When Mg<sub>6</sub>Pb<sub>2</sub>Se<sub>4</sub>Te<sub>3</sub>S in No. 42 (-2% biaxial strain in the (001) plane) is calculated with CHGNet 0.3.0 (machine-learned potential), the energy relative to the unstrained cell is 1.195 meV/atom and the mean in-plane stress, positive in tension is -0.311 GPa.

We ran PBEsol on manganese monoboride in No. 63 (+1.6% biaxial strain in the (010) plane, other dimensions held) and found that its magnetic moment is 0.85 μB per atom. In the lab, unstrained MnB (Cmcm) shows a saturation moment per atom of 0.77 μB (10 K, vibrating-sample magnetometry).

We ran MACE-MPA-0 (machine-learned potential) on MoSrS<sub>3</sub> in No. 221 (at 1.5 GPa) and found that its volume is 21.5 Å³ per atom.

We ran r2SCAN on Ta3WS6 in R3 and found that its lattice constant a is 5.772 Å, its lattice constant c is 18.29 Å, its density is 8.675 g/cm³, its mean distance to the nearest neighbour is 2.439 Å, its shortest distance from S to its first shell of neighbours is 2.419 Å and its longest distance from S to its first shell of neighbours is 2.506 Å.